Simulation summary

| Crystal | Space group | Case | Theory | Remark | Result | observed |
|---|---|---|---|---|---|---|
| Sc<sub>6</sub>Ag<sub>2</sub>Ga<sub>3</sub>Sn | No. 107 | - | LDA | - | DOS within ~0.4 eV of E<sub>F</sub> 0.797 states/eV per atom | - |
| CoPtNi2Si5 | Imm2 | +3% biaxial strain in the (001) plane | TM | - | DOS within ~0.2 eV of E<sub>F</sub> 0.406 states/eV per atom | - |
| Ba3CaTi4O10 | I4/mmm | - | r2SCAN+SOC | - | DOS within ~0.4 eV of E<sub>F</sub> 0.307 states/eV per atom; highest spin moment of any atom 0.237 μ_B; max. abs. orbital moment on a single atom 0.005 μ_B | - |
| Co4Ni3Ga | I4/mmm | -0.5% biaxial strain in the (001) plane | PBEsol+DMFT | - | calculated E<sub>gap</sub> 0.00 eV | - |
| GeIBr<sub>2</sub> | No. 12 | external pressure of 2 GPa | GW (G₀W₀@r2SCAN) | - | calculated E<sub>gap</sub> 4.14 eV | - |
| Ni<sub>2</sub>Ag<sub>2</sub>In<sub>5</sub>Bi | No. 156 | - | r2SCAN+rVV10 | - | volume 20.8 Å3/atom | - |
| ordered Mo<sub>0.5</sub>W<sub>0.5</sub>Ge<sub>2</sub> | No. 65 | - | WC | - | calculated E<sub>gap</sub> 0.00 eV | - |
| Fe<sub>3</sub>SnCd<sub>2</sub> | No. 123 | - | GGA-PBEsol | doubtful | magnetocrystalline anisotropy energy (MAE, easy axis positive) 0.025 meV atom⁻¹; uniaxial magnetocrystalline anisotropy constant K<sub>u</sub> (positive for easy axis) 0.263 MJ/m³ | - |
| BaW<sub>2</sub>O<sub>6</sub> | No. 162 | - | r²SCAN | - | volume 15.5 Å3/atom | - |
| CuAsSe<sub>4</sub> | No. 109 | - | PET-OMAD-S (machine-learned potential) | - | softest optical mode frequency at q = 0 (negative if unstable) -75.61 1/cm | - |
| TiMnTe4 | P-3m1 | -1.5% biaxial strain in the (0001) plane | rev-vdW-DF2 | - | unit cell dimension a 3.708 Å; c 12.79 Å; crystal density 6.689 g/cm3; nearest-neighbor distance averaged over all atoms 2.702 Å; min. Ti–1NN distance 2.760 Å; longest Ti–X distance (X = first-shell neighbor) 2.760 Å | - |
| C<sub>10</sub>H<sub>6</sub>Te<sub>2</sub> | No. 2 | external pressure of 0.5 GPa | rVV10 | - | calculated E<sub>gap</sub> 1.69 eV | - |
| Ti<sub>3</sub>Se<sub>5</sub>Te | No. 146 | lattice parameters set to Hf<sub>3</sub>Se<sub>5</sub>Te values | rev-vdW-DF2 | - | DOS within ~0.2 eV of E<sub>F</sub> 0.413 states/eV per atom | - |
| SrLiTeF | No. 129 | - | GGA-PBEsol | - | enthalpy of formation -2.32 eV/atom | - |
| Y4C3 | I-43d | at 3 GPa | PET-OMat-S (machine-learned potential) | - | volume 17.0 Å3/atom | - |
| BeMg<sub>2</sub>Te<sub>3</sub> | No. 36 | - | r²SCAN | - | crystal density 4.108 g/cm3; nearest-neighbor distance averaged over all atoms 2.577 Å; unit cell dimension a 13.17 Å; lattice parameter b 7.600 Å; c 7.112 Å; average nearest-neighbor distance at the 4-coordinate Mg site 2.796 Å | - |
| As<sub>3</sub>N<sub>5</sub> | No. 15 | external pressure of 10 GPa | PBEsol+D3(BJ) | - | calculated minimum vertical band gap 1.399 eV | - |
| TaIrCo2 | Amm2 | - | SOGGA | - | DOS within ~0.2 eV of E<sub>F</sub> 0.820 states/eV per atom | - |
| Ag3ZrSe4 | Amm2 | - | r²SCAN | doubtful: it includes the strain energy of another functional's geometry | energy per atom referenced to the Fmm2 atomic arrangement 19.09 meV atom⁻¹ | - |
| SrO | No. 221 | external pressure of 10 GPa | r²SCAN | - | electron band mass 0.48 m₀ | SrO (Fm-3m) at ambient pressure: electron mass = 0.77 m_e (polaron, Hall mobility) |
| ZrZn2Sb | I-4m2 | - | PET-OMAD-S (machine-learned potential) | - | volume 18.2 Å3/atom | - |
| V<sub>3</sub>Ag | No. 221 | external pressure of 7.5 GPa | r²SCAN | - | DOS within ~0.2 eV of E<sub>F</sub> 1.578 states/eV per atom; average band velocity magnitude at E<sub>F</sub> 2.508 10⁵ m/s | - |
| SrCuO<sub>2</sub> | No. 63 | - | OFR2 | - | calculated E<sub>gap</sub> 0.00 eV | optical gap = 1.42 eV (roughly, for light polarised along the Cu–O chains, at 300 K, by optical absorption and photoreflectance, on a single crystal) |
| C<sub>6</sub>H<sub>11</sub>NSe<sub>5</sub> | No. 1 | external pressure of 2 GPa | rVV10 | - | calculated E<sub>gap</sub> 1.18 eV | - |